Computed values

Crystal  Space group  System  Functional  Remark  Result  observed
hexagonal Sc$_3$Mn$_3$Sn$_2$  #187  -  GGA-PBEsol  -  magnetic moment per atom 1.05 μ_B/atom  -
tetragonal BaYCu$_2$O$_5$  #123  -  r²SCAN  -  volume 12.3 Å³/atom  -
monoclinic TlCu$_7$O$_4$  #10  -  HSEsol  -  computed minimum vertical band gap 1.629 eV  -
BiInTe$_3$  -  freestanding sheet  GGA-PBE  doubtful  valence band maximum below the vacuum level 5.26 eV  -
monoclinic Ba$_2$SrTi$_3$O$_9$  #8  +1% (001) biaxial strain  r²SCAN  -  volume 12.9 Å³/atom  -
L11 PtAg  #166  -  EAM (force field)  -  volume 15.3 Å³/atom  -
half-Heusler MgAuSn  F-43m  -  PET-OMAD-S (machine-learned potential)  -  volume 22.0 Å³/atom  volume = 21.95 Å³/atom (diffraction)
rhombohedral Y$_3$InN$_4$  #166  -1.6% uniaxial deformation along [0001]  LDA  -  computed band gap 0.80 eV  -
tetragonal Ba$_2$ZrSnO$_6$  #123  +3% uniaxial deformation along [001]  r²SCAN  doubtful  hole eff. mass (directional harmonic avg.) 1.432 m₀  -
hexagonal Cd$_2$ZnTe$_3$  #186  -  GGA-PBE  -  computed band gap 0.59 eV  -
tetragonal HfZr$_3$O$_8$  #115  +2.25% (100) biaxial strain  GW (G₀W₀@PBEsol)  -  computed minimum vertical band gap 5.747 eV  -
Hf5Zr3N8  Cm  -3% uniaxial strain along [010]  GGA-PBEsol  -  volume 11.4 Å³/atom  -
hexagonal YCo$_3$B$_2$  #191  -  LDA  -  density of states within about 0.2 eV of the Fermi energy 0.574 states/eV per atom  -
monoclinic Sn$_3$S$_2$Se$_4$  #12  C2/m chemical order, 56% hetero-pairs  r2SCAN+rVV10  doubtful: it includes the strain energy of another functional's geometry  ΔE$_f$ -0.47 eV atom⁻¹  -
rhombohedral Ag$_2$Br$_3$  #167  -  r²SCAN  -  density of states within about 0.2 eV of the Fermi energy 1.058 states/eV per atom  -
trigonal PtS$_2$  #164  -  LDA  -  minimum optical phonon frequency ω$_{min}$ at the Γ point (imaginary modes negative) 298.2 cm⁻¹  -